MACE-MPA-0 (machine-learned potential) predicts that Sc at the Al position (site 3 of 5) in trigonal GaAl<sub>5</sub>N<sub>6</sub> (space group P3m1) (1 in every 20 substituted) has an energy of substitution of 0.17 eV.

LAK predicts that hexagonal PdRuSi (space group P-62m) has a near-Fermi-level density of states (DOS, window half-width ≈ 0.4 eV) of 0.523 states/eV per atom, a spin polarisation of the electronic states near the Fermi level of -0.36 % and a largest atomic spin magnetic moment of 0.696 μ_B.

PBEsol predicts that fergusonite LaNbO<sub>4</sub> has an average volume per atom of 13.6 Å³/atom. In the lab, it shows a volume of 13.95 Å³/atom (diffraction).

PBE gives a neutral missing Al atom (next to 8 Al, 3 Nb and 1 Ta) in monoclinic ordered Ta<sub>0.5</sub>Nb<sub>0.5</sub>Al<sub>3</sub> (space group C2/m) (24-atom host supercell) a near-Fermi-level density of states (DOS, window half-width ≈ 0.4 eV) of 0.386 states/eV per atom.

PBEsol gives a (0001)-oriented surface of α-Zr (space group P6<sub>3</sub>/mmc) (t<sub>film</sub> = 7.7 Å) a near-Fermi-level density of states (DOS, window half-width ≈ 0.2 eV) of 1.667 states/eV per atom.

r2SCAN predicts that a (010)-oriented surface of monoclinic ordered NbAs<sub>0.75</sub>P<sub>0.25</sub> (space group Cm) (t<sub>film</sub> = 6.8 Å) has an average nearest-neighbor distance ⟨d<sub>NN</sub>⟩ of 2.550 Å, a distance between the top and bottom atomic planes of the slab of 5.790 Å and a minimum distance between any two atoms of 2.438 Å.

PBE predicts that a (11-20)-oriented surface of hexagonal TiWN<sub>2</sub> (space group P-6m2) (t<sub>film</sub> = 7.1 Å) has a work function Φ of 4.25 eV.

LDA gives orthorhombic VOBr (space group Pmmn) a near-Fermi-level density of states (DOS, window half-width ≈ 0.2 eV) of 0.820 states/eV per atom, a spin polarisation of the electronic states near the Fermi level of 100 % and a largest atomic spin magnetic moment of 2.108 μ_B.

PBE predicts that the (110) surface of NbP (space group I41md) (3.5 Å film) has a work function Φ of 4.38 eV.

PBE predicts that the (001) surface of Al4SiO8 (space group C2/m) (14.8 Å film) has an E<sub>vac</sub> − E<sub>VBM</sub> of 6.50 eV.

WC predicts that a (110)-oriented surface of zinc-blende AlP (space group F-43m) (t<sub>film</sub> = 5.8 Å) has an E<sub>vac</sub> − E<sub>VBM</sub> of 5.38 eV.

PBE predicts that a (110)-oriented surface of cubic MnS (space group Fm-3m) (t<sub>film</sub> = 10.1 Å) has a calculated bandgap energy of 0.00 eV.